Simulation summary

r2SCAN gives Fe3O4 (Imma) a formation energy per atom of -1.64 eV/atom. In the lab, Fe3O4 (cubic, Fd-3m) shows a formation enthalpy of -1.654 eV/atom (293 K).

r2SCAN gives AgRhO3 (R-3c) a formation energy per atom of -0.43 eV/atom.

r2SCAN gives NaBO2 (Pnma) a formation energy per atom of -2.39 eV/atom. As measured, NaBO2 (R-3c) has a formation enthalpy of -975.7 kJ/mol (298 K).

HSE06+D3 predicts that Se3 Sn1 Tl4 (I4/mcm, #140) has a formation energy per atom of -0.38 eV/atom.

r2SCAN predicts that Li2 O7 V5 (P-1, #2) has a formation energy per atom of -2.46 eV/atom.

PBE gives Ba1 Br6 In1 Lu1 (P-31c, #163) a formation energy per atom of -1.70 eV/atom.

r2SCAN predicts that Si4 U5 (C2/m, #12) has a formation energy per atom of -0.34 eV/atom.

r2SCAN predicts that Ca1 H5 Mg1 Rh1 (P4/nmm, #129) has a formation energy per atom of -0.54 eV/atom.

r2SCAN+rVV10 predicts that Cl4 In3 Tl1 (R3, #146) has a formation energy per atom of -1.03 eV/atom.

r2SCAN+rVV10 predicts that Sr4As2O (I4/mmm) has a formation energy per atom of -1.88 eV/atom.

r2SCAN gives LiAu3 (Pm-3m) a formation energy per atom of -0.36 eV/atom.

r2SCAN+rVV10 gives In1 Li1 Se6 Si2 (I-42d, #122) a formation energy per atom of -0.69 eV/atom.

PBE predicts that NaHf4S8 (F-43m) has a formation energy per atom of -1.52 eV/atom.

r2SCAN predicts that ScAuAl (P-6m2) (no spin) has a formation energy per atom of -0.78 eV/atom.

r2SCAN gives N1 Pr1 (P6₃mc, #186) a formation energy per atom of -1.46 eV/atom. In the lab, N1 Pr1 (Fm-3m) shows a formation enthalpy of -321.3 kJ/mol (powder, 298 K, oxide melt solution calorimetry).

r2SCAN predicts that TlW2O6 (Ima2) has a formation energy per atom of -2.07 eV/atom.

r2SCAN+rVV10 gives SrHgTe2 (R-3m) a formation energy per atom of -0.90 eV/atom.

r2SCAN predicts that V6Ge2B (P-62m) has a formation energy per atom of -0.47 eV/atom.

r2SCAN+rVV10 predicts that As1 Ta1 (I4₁md, #109) has a formation energy per atom of -0.66 eV/atom.

r2SCANh gives Cu4 S4 Ti1 (I-42m, #121) a formation energy per atom of -0.78 eV/atom.

HSEsol predicts that cubic RbPbBr3 (Pm-3m) has a formation energy per atom of -1.32 eV/atom.

r2SCAN predicts that Al5 Pt6 Y3 (Immm, #71) has a formation energy per atom of -1.13 eV/atom.

r2SCAN predicts that Na3 O3 Rb1 Sn1 (C2, #5) has a formation energy per atom of -1.45 eV/atom.

r2SCAN gives Al4 Hf1 Os8 Ta3 (Pm-3m, #221) (spin-unpolarized) a formation energy per atom of -0.64 eV/atom.